Computed values

Zn2As2O7 (C2/c); GLLB-SC; computed GLLB-SC band gap: 4.22 eV
SrPbF4 (P4/mmm); GLLB-SC; computed GLLB-SC band gap: 7.34 eV
CuP2 (P2_1/c); GLLB-SC; computed GLLB-SC band gap: 1.47 eV; vs measured: band gap = 1.51 eV (optical absorption edge at room temperature)
Ag16PbMg7Ge8Se32 (P-4); GLLB-SC; computed GLLB-SC band gap: 1.06 eV